DFT results

When Hf3N4 (C2/m) (-0.75% (001) biaxial strain) is calculated with PET-OMat-S (machine-learned potential), the volume is 13.1 Å3/atom. In experiments on unstrained Hf3N4 (I-43d), the volume is 10.75 Å³/atom (diffraction).
We ran r2SCAN on ordered Si0.5Ge0.5 (Imm2) (pressurized to 1 GPa) and found that its volume is 22.2 Å3/atom.
We ran MACE-MPA-0+D3(BJ) (machine-learned potential) on NaBGeO4 (I-4) and found that its volume is 11.7 Å3/atom.
We ran MACE-MPA-0 (machine-learned potential) on NbSr2O4 (I4/mmm) (uniaxially strained by +2% along [110]) and found that its volume is 15.1 Å3/atom.